{"formula": "chalcopyrite MgSnAs2(110) surface", "sg": "I-42d", "case": "d_slab = 6.5 Å", "xc": "HSE06@PBE", "calculated band gap [eV]": 1.07}
{"formula": "HInO2(100) surface", "sg": "Pmn2_1", "case": "d_slab = 4.9 Å", "experiment": "HInO2 (Pmn21): optical gap 3.7 eV (at an unstated temperature, by diffuse reflectance, on a powder)", "xc": "AM05", "calculated band gap [eV]": 1.45}
{"formula": "B3P2N", "sg": "Cmcm", "case": "2D slab, layer count 2", "xc": "r²SCAN", "calculated band gap [eV]": 0.57}
{"formula": "NaC (disodium acetylide)", "sg": "I4_1/acd", "xc": "GGA-PBE", "calculated band gap [eV]": 3.38}
{"formula": "Al2PSb", "sg": "Cm", "xc": "HSE06@PBE", "calculated band gap [eV]": 1.49}
{"formula": "2H-SiGe(11-20) surface", "case": "5.8-Å-thick slab passivated with hydrogen", "experiment": "Si0.5Ge0.5 (alloy, amorphous): optical gap 1.43 eV (film, hydrogenated a-Si,Ge:H, about 50 at.% Ge, magnetron sputtered, Tauc plot)", "xc": "GGA-PBEsol", "calculated band gap [eV]": 2.09}
{"formula": "Sn3S5Se", "sg": "R3", "case": "sheet, 2 layers", "xc": "HSE06@PBE", "calculated band gap [eV]": 2.04}
{"formula": "Na2MgSeS", "sg": "I2_12_12_1", "xc": "LDA", "calculated band gap [eV]": 2.28}